ordered Sn₀.₆₂₅Ge₀.₃₇₅O [Cm, No. 8] (at p = 1 GPa) was studied in DFT-LDA, where its mean atomic volume equals 15.3 A^3/atom. Within revPBE, Ca₂HfSnO₆ [Fm3̄m, No. 225] is found to have a computed band gap of 3.37 eV. AgCu₂In [F4̄3m, No. 216] was studied in DFT (PBEsol), where its mean atomic volume equals 15.2 A^3/atom. Within DFT (PBEsol), Li₃Ru₃PdO₈ [R3̄m, No. 166] (remark: doubtful: two programs disagree under PBEsol) is found to have a DOS near EF (about ±0.4 eV) of 0.434 states/eV per atom. Within PET-MAD-S 1.6 (machine-learned potential), AgAl [Cmmm, No. 65] is found to have a mean atomic volume of 16.8 A^3/atom. In experiments on AgAl (R-3m), the volume is 17.18 Å³/atom (diffraction). HfTi₃Si₂Ge₂ [Pm, No. 6] (at p = 6 GPa) was studied in DFT (PBEsol), where its mean atomic volume equals 15.1 A^3/atom. Within DFT (PBE), body-centered cubic Nb is found to have a DOS near EF (about ±0.2 eV) of 1.548 states/eV per atom and a mean carrier speed at the Fermi energy of 5.506 10⁵ m/s. Within PET-OMat-S+D3(BJ) (machine-learned potential), BiSbTe₂ [P3m1, No. 156] is found to have a mean atomic volume of 32.6 A^3/atom. laitakarite (Bi₄Se₃) ((0001) biaxial strain, ε = +0.8%) was studied in PBE+D3(BJ), where its a equals 4.310 Å, its unit-cell edge length c equals 39.13 Å, its crystallographic density Dx equals 8.489 g/cc, its avg. NN distance rNN equals 2.967 Å, its minimum first-shell distance around Bi equals 2.906 Å and its maximum distance from Bi to its first-shell neighbors equals 3.416 Å. In experiments on unstrained Bi4Se3 (R-3m), a = 4.27, c = 40 Å (diffraction). TiNbN₂ [I4₁/amd, No. 141] was studied in DFT-LDA, where its DOS near EF (about ±0.2 eV) equals 0.453 states/eV per atom. hcp Mn [P6₃/mmc, No. 194] was studied in r2SCAN meta-GGA, where its D(EF) equals 1.324 states/eV per atom and its mean carrier speed at the Fermi energy equals 3.242 10⁵ m/s. Within rSCAN, a freestanding sheet of TaInPI is found to have a DOS near EF (about ±0.2 eV) of 0.585 states/eV per atom.